DFT results

DFT-HSE06 predicts that magnesium zinc selenide (MgZnSe2) in P3m1 has a calculated bandgap energy of 2.75 eV. SOGGA gives copper aluminum bromide (CuAlBr4) in I-4 (with the lattice vectors of CuAlCl4) (remark: without LO-TO splitting) a highest optical phonon frequency at Γ of 399 1/cm. SevenNet-0+D3(BJ) (machine-learned potential) predicts that LaYV2O8 in I-4m2 has an arithmetic mean of the Voigt and Reuss shear moduli of 36.01 GPa, a VRH-averaged elastic modulus E of 98.16 GPa, a highest phonon frequency at q = 0 for the cell used in the calculation of 871.4 1/cm, a LaVO4–YVO4 mixing energy (I41/amd endmembers as reference) of 13.25 meV atom⁻¹, a Poisson's ratio νH in the Hill approximation of 0.363 and a longitudinal acoustic velocity (polycrystalline average) of 6.181 km s⁻¹. DFT-PBEsol gives Ag2PbSiS2Se2 in C2 an electron band mass of 0.60 m_e. DFT-HSE06 predicts that the In-Sn compound InSn in P6_3/mmc (remark: doubtful) has an average electron speed at the Fermi level of 12.46 10⁵ m/s. DFT-PBEsol predicts that sodium copper carbide (NaCuC2) in P4/mmm has an elastic constant C33 of 466.4 GPa, an elastic constant C44 of 3.14 GPa and a Poisson's ratio νH in the Hill approximation of 0.287. rVV10 predicts that InBrI2 in P-1 has a lowest zone-centre optic mode frequency (negative when imaginary) of 26.67 1/cm. PET-MAD-S 1.6 (machine-learned potential) gives Cu5Si in P-62m a formation energy per atom of -0.07 eV/atom. PET-MAD-S 1.6 (machine-learned potential) predicts that GeSi5C5Sn in P3m1 (biaxial ε∥ = -0.8%, (0001) plane) has a strain energy Es of 1.679 meV atom⁻¹ and an average in-plane normal stress (+ tensile, − compressive) of -2.635 GPa. DFT-r2SCAN gives Ga4AlAs3N2 in C2 (P = 12 GPa) (remark: without LO-TO splitting) a highest optical phonon frequency at Γ of 684 1/cm. DFT-HSE06 predicts that Ag2Sc2S3Se in C2 (biaxial ε∥ = +2%, (001) plane) has a calculated bandgap energy of 2.70 eV. DFT-PBEsol gives the Mo-Ir compound MoIr3 in P6_3/mmc a resistivity ρ at 300 K of 13.6 μΩ·cm. WC gives YTlSTe in R3m a calculated smallest direct gap of 2.131 eV. DFT-r2SCAN gives CaSiN2 in I-42d a calculated bandgap energy of 4.50 eV. In experiments on CaSiN2 (Pbca), the optical gap is 4.5 eV (at an unstated temperature, by diffuse reflectance). DFT-PBEsol predicts that scandium zirconium nitride (ScZr2N3) in P-3m1 (remark: doubtful: two programs disagree under PBEsol) has a formation energy per atom of -2.01 eV/atom. BEEF-vdW gives In3AlAs2Sb2 in Cmm2 (uniaxial [010] strain of -0.5%) a calculated bandgap energy of 0.00 eV. DFT-r2SCAN gives calcium yttrium selenide (Ca2YSe3) in C2/m a volume per atom of 25.1 Å³ per atom. DFT-PBEsol predicts that Ag2ZnSiO4 in Pc has a lowest zone-centre optic mode frequency (negative when imaginary) of 39.56 1/cm. PBEsol0 gives CsRbCd2As2 in P4mm a calculated bandgap energy of 1.32 eV. MS1 gives Hf2V4CN5 in P3m1 an electronic DOS in a window of about ±0.4 eV centered on the Fermi energy of 0.595 states/eV per atom. PET-OMAD-S (machine-learned potential) gives AuPd4In in P3m1 a B0 of 165 GPa. PBEsol+DMFT gives Ag4TiS4 in I-42m a maximum PM-phase persistent d-shell moment of 0.033 μB and a maximum instantaneous local moment of a d shell of 1.518 μB. PET-OMAD-S (machine-learned potential) predicts that indium aluminum phosphide (InAl4P5) in R3m (biaxial ε∥ = +1%, (0001) plane) has a volume per atom of 21.7 Å³ per atom. DFT-r2SCAN gives Al2In2PAsSb2 in Cm (-1.5% uniaxial strain along [100], other dimensions held) a lowest zone-centre optic mode frequency (negative when imaginary) of 37.59 1/cm.